DFT results

compound; space group; case; functional; remark; result; observed
ZnTlAlSeTe3; P1; -; hybrid DFT (HSE06); -; formation enthalpy -0.50 eV per atom; -
VHf2S3Se3; P3m1; on the lattice of VPt2S3Se3; rVV10; without LO-TO splitting; top zone-centre optical mode 349 cm^-1; -
V2TaIr; P42/mmc; -; vdW-DF-cx; -; density of states within about 0.2 eV of the Fermi energy 0.721 states/eV per atom; -
CuKCl₂; I4̄2d, No. 122; -0.75% biaxial strain in the (001) plane; DFT (r2SCAN); -; V/N 23.9 Å^3/atom; -
Ga₃ZnY; I4mm, No. 107; -; hybrid DFT (HSE06); without LO-TO splitting; top zone-centre optical mode 266 cm^-1; -
LaPdMnGe2; I-4m2; -; DFT-PBEsol; -; "unit cell dimension a 4.238 Å; c-axis length 10.40 Å; density 7.917 g/cm3; mean nearest-neighbour (NN) spacing 2.654 Å; smallest first-neighbour distance of lanthanum 3.254 Å; longest La–X distance (X = first-shell neighbor) 3.355 Å"; -
HgPt₂Fe; P4/mmm, No. 123; -; hybrid DFT (HSE06); -; formation enthalpy -0.37 eV per atom; -
ordered Mg₀.₄Cd₀.₆S₀.₄Te₀.₆; Imm2, No. 44; -; hybrid DFT (HSE06); -; me* 0.17 m_e; -
MoNb₃W₄; Cm, No. 8; +1.5% biaxial strain in the (001) plane; DFT (LDA); -; V/N 16.2 Å^3/atom; -
HfMnAu4; C2/m; +3% shear strain between [010] and [100]; DFT-PBEsol; without LO-TO splitting; top zone-centre optical mode 195 cm^-1; -
Fe₃Ti₂Sc; P4/mmm, No. 123; -; DFT (r2SCAN); -; V/N 13.3 Å^3/atom; -
B1 RbCl; -; -; r2SCAN0; -; theoretical bandgap energy 7.30 eV; band gap = 8.2 eV (rocksalt, 80 K, direct, Γ15(3/2)-Γ1 interband threshold, optical absorption)
TeAsF; P3m1, No. 156; -; rVV10; doubtful: it relaxed to a cell whose proportions differ from the given one's by over 8%; formation enthalpy -0.90 eV per atom; -
VBaPO₆; P312, No. 149; -; MS1; -; me* 1.61 m_e; -
Ta₃Si; I4/mmm, No. 139; -; N12; -; theoretical bandgap energy 0.00 eV; Ta3Si (A15, Pm-3n): band gap = 0 eV (a metal, no gap)
Au₂Y; I4/mmm, No. 139; -; hybrid DFT (HSE06); doubtful: it includes the strain energy of another functional's geometry; formation enthalpy -0.90 eV per atom; formation enthalpy = -253.8 kJ/mol (high-temperature direct synthesis calorimetry)
ordered K₂Se₀.₅Te₀.₅; P4/mmm, No. 123; -; mBJ; doubtful; mh* (harmonic average over directions) 4.059 m_e; -
ordered Cu₂Al₀.₅Ga₀.₅S₃; Cm, No. 8; +1.2% biaxial strain in the (001) plane; DFT-PBEsol; -; V/N 18.0 Å^3/atom; -
CsAgS; P63/mmc; -; vdW-DF3-opt2; -; V/N 28.9 Å^3/atom; -
PtBaH₄; Immm, No. 71; -; OFR2; -; formation enthalpy -0.60 eV per atom; -
Ti3TaNb2Mn3Ru3; Cmm2; -; DFT (r2SCAN); -; formation enthalpy -0.40 eV per atom; -
BiLi₂Rb; R3m, No. 160; -; DFT-PBEsol; -; K0 15 GPa; -
NaK₃Rb₂F₆; C2, No. 5; -; DFT (r2SCAN); -; V/N 19.7 Å^3/atom; -
HgCs₂Se; Fm3̄m, No. 225; -; SevenNet-0 (machine-learned potential); -; V/N 40.5 Å^3/atom; -